[hybrid DFT (HSE06)] BiInCdMg in #47, -1.6% uniaxial strain along [001] (remark: without LO-TO splitting): highest-frequency Γ mode without LO–TO splitting = 168 1/cm
[DFT (PBEsol)] sodium tetrahydrogallate in #63 (remark: without LO-TO splitting): highest-frequency Γ mode without LO–TO splitting = 1849 1/cm
[DFT (r2SCAN)] TiSi in P4/mmm, on the lattice of TiAl (remark: without LO-TO splitting): highest-frequency Γ mode without LO–TO splitting = 279 1/cm
[PET-OMat-S+D3(BJ) (machine-learned potential)] Al4InN5 in #166 (remark: without LO-TO splitting): highest-frequency Γ mode without LO–TO splitting = 807 1/cm
[hybrid DFT (HSE06)] Zn2NiHf in #216 (remark: without LO-TO splitting): highest-frequency Γ mode without LO–TO splitting = 206 1/cm
[GFN1-xTB (tight binding)] AlB4N3P2 in Imm2 (remark: without LO-TO splitting): highest-frequency Γ mode without LO–TO splitting = 939 1/cm
[vdW-DF2] WZ indium(III) arsenide, +0.8% uniaxial strain along [0001] (remark: without LO-TO splitting): highest-frequency Γ mode without LO–TO splitting = 183 1/cm [lab value: InAs (P63mc): highest zone-centre phonon = 217.2 cm⁻¹ (nanostructure, 78 K, Raman scattering)]
[DFT (PBEsol)] Al2Au2SSe3 in #5 (remark: without LO-TO splitting): highest-frequency Γ mode without LO–TO splitting = 379 1/cm
[DFT (r2SCAN)] germanium oxide in #46, -2% uniaxial strain along [100] (remark: without LO-TO splitting): highest-frequency Γ mode without LO–TO splitting = 1012 1/cm [lab value: unstrained GeO2 (rutile, P42/mnm): highest zone-centre phonon = 870 cm⁻¹ (single crystal, nonpolarized backscattering Raman)]
[hybrid DFT (HSE06)] Mg2Pd3Sb in P-3m1, +2.4% biaxial strain in the (0001) plane (remark: without LO-TO splitting): highest-frequency Γ mode without LO–TO splitting = 260 1/cm
[DFT (PBEsol)] Ga4BAs5 in #160, +1% uniaxial strain along [11-20] (remark: without LO-TO splitting): highest-frequency Γ mode without LO–TO splitting = 615 1/cm
[DFT (r2SCAN)] AuBiTe2 in #166 (remark: without LO-TO splitting): highest-frequency Γ mode without LO–TO splitting = 201 1/cm